Simulation summary

Within HSE06, the (010) surface of KHO (P21/c) (3.9 Å film) is found to have a calculated bandgap of 4.31 eV.
As measured, bulk UPS (P4/nmm) has a band gap of 0 eV (metallic, no gap). the UPS(100) surface (P4/nmm, tetragonal) (14.8 Å thick film) was studied in HSE06, where its calculated bandgap equals 0.00 eV.
Within HSE06, a (110) slab of CaPdBi (~7 Å thick, outermost Ca replaced by Y) is found to have a calculated bandgap of 0.00 eV.
Within HSE06, ordered Li0.5Na0.5PbBr3 (R3, rhombohedral) is found to have a calculated bandgap of 3.95 eV.
Within HSE06, the (110) surface of LaYAgCu (F-43m) (7.6 Å film) is found to have a calculated bandgap of 0.00 eV.
A (101) slab of VPd3Cu2 (film thickness ca. 13 Å, Miller indices {301} referred to the underlying tetragonal lattice) was studied in HSE06, where its calculated bandgap equals 0.00 eV.
the Zn3STe2(010) surface (Imm2, orthorhombic) (12.4 Å thick film) was studied in HSE06, where its calculated bandgap equals 2.31 eV.
BaMnP2S8 (P-3) was studied in LDA, where its calculated bandgap equals 0.41 eV.
Within HISS, the TiPt5(100) surface (Cmmm, orthorhombic) (9.7 Å thick film) is found to have a calculated bandgap of 0.00 eV.
As measured, HfB (Fm-3m) has a band gap of 0 eV (cubic, a metal, no gap). Within HSE06, rock-salt HfB (Fm-3m) is found to have a calculated bandgap of 0.00 eV.
Ca2WO3F4 (Cc, monoclinic) was studied in PBEsol, where its calculated bandgap equals 3.44 eV.
Within HSE06, the SnPtO4(010) surface (Cmmm, orthorhombic) (6.6 Å thick film) is found to have a calculated bandgap of 0.98 eV.
Ru2Co2NiAl5 (R-3m, rhombohedral) was studied in HSE12s, where its calculated bandgap equals 0.00 eV.
Within rev-vdW-DF2, a two-dimensional (2D) nanosheet of PtTa2S2Se4 (C2/m, monoclinic) (2 ML) is found to have a calculated bandgap of 0.00 eV.
Within HSE06, the (11-20) surface of SrNiCuSi (R3m) (4.0 Å film) is found to have a calculated bandgap of 0.00 eV.
Within HSE06, a (001) slab of Y2PtSi (thickness ≈ 7 Å, indices referred to the ordered cell, Lu substituted for the outermost Y) is found to have a calculated bandgap of 0.00 eV.
Y4CoNi2Ga (Pmm2, orthorhombic) was studied in WC, where its calculated bandgap equals 0.00 eV.
Within rVV10, CuAgIrBr6 (R3) is found to have a calculated bandgap of 0.00 eV.
In experiments on bulk YB4 (tetragonal, P4/mbm), the band gap is 0 eV (a metal, no gap). Within HSE06, the (101) surface of YB4 (P4/mbm) (5.2 Å film) is found to have a calculated bandgap of 0.00 eV.
Within HSE06, InSbTe4 (C2/m, monoclinic) is found to have a calculated bandgap of 0.00 eV.
The (010) surface of MgSiPAs (Cc) (8.3 Å film) was studied in HISS, where its calculated bandgap equals 1.80 eV.
NaHoS2 (R-3m, rhombohedral) was studied in HSEsol (remark: not the ground state), where its calculated bandgap equals 3.08 eV.
Within r²SCAN, the Cs2MgI4(100) surface (I4/mmm, tetragonal) (8.7 Å thick film) is found to have a calculated bandgap of 3.06 eV.
YCu2O4 (I41/a) was studied in AM05, where its calculated bandgap equals 0.00 eV.